Calculated properties

[Tersoff (force field)] Ge2 Si1 [I-4m2, No. 119], -2% (110) biaxial strain: softest optical mode frequency at q = 0 (negative if unstable) = 133.1 cm^-1
[DFT-PBEsol] Hf1 Si4 Zr1 [Amm2, No. 38]: DOS within ~0.2 eV of E_F = 0.233 states/eV per atom
[RPBE] Al2 Ga1 N1 P2 [P3m1, No. 156], under 4.5 GPa pressure: V/N = 17.3 A^3/atom
[DFT-PBEsol] Fe1 Mn1 Pt6 [I4/mmm, No. 139]: net spin moment = 0.00 μ_B/atom
[EAM (force field)] TiMoCo6 [P4/mmm]: B_0 = 152 GPa
[PBE+U] Al1 Eu10 Ru6 Zn3 [R3, No. 146]: net spin moment = 3.49 μ_B/atom
[DFT-PBEsol] MnZnO3 [R32], -3% biaxial strain in the (0001) plane (remark: doubtful): directional harmonic mean hole mass ⟨1/m_h*⟩⁻¹ = 3.179 m_0, ΔE vs. the undeformed cell = 19.30 meV/atom
[DFT-PBE] Nb1 W1 [Cmmm, No. 65], with the lattice vectors of VW (remark: without LO-TO splitting): highest-frequency Γ mode without LO–TO splitting = 300 cm^-1
[PET-OMat-S (machine-learned potential)] S2 Sn1 Ta1 [P63/mmc, No. 194]: V/N = 21.5 A^3/atom [experiment: volume 20.49 Å³/atom (diffraction)]
[DFT-PBE] strontiofluorite (strontium fluoride), +0.5% (110) biaxial strain: ΔE vs. the undeformed cell = 0.300 meV/atom, average in-plane stress (σ_xx + σ_yy)/2 (tensile > 0) = 0.583 GPa
[DFT-PBE] Pt1 Rh1 [R-3m, No. 166], biaxially strained by +1.6% in the (0001) plane, cell otherwise fixed: DOS within ~0.2 eV of E_F = 1.839 states/eV per atom, Fermi-surface average of v_F = 3.947 10⁵ m/s, ΔE vs. the undeformed cell = 13.43 meV/atom, average in-plane stress (σ_xx + σ_yy)/2 (tensile > 0) = 8.487 GPa
[revPBE+D3(BJ)] Br1 Cl1 Li2 [P3m1, No. 156], +2% (0001) biaxial strain: ΔE vs. the undeformed cell = 1.846 meV/atom, average in-plane stress (σ_xx + σ_yy)/2 (tensile > 0) = 0.685 GPa
[WC] InGaAsSb [Pmm2], -1.2% biaxial strain in the (100) plane: calculated bandgap = 0.00 eV
[DFT (r2SCAN)] Mo1 Ta1 [Cmmm, No. 65]: V/N = 16.7 A^3/atom
[DFT-PBE] C2 Si1 Ti1 [P63mc, No. 186], -1% (0001) biaxial strain: ΔE vs. the undeformed cell = 2.551 meV/atom, average in-plane stress (σ_xx + σ_yy)/2 (tensile > 0) = -3.491 GPa
[DFT (LDA)] As1 Ge1 P1 Zn1 [I212121, No. 24]: calculated bandgap = 0.37 eV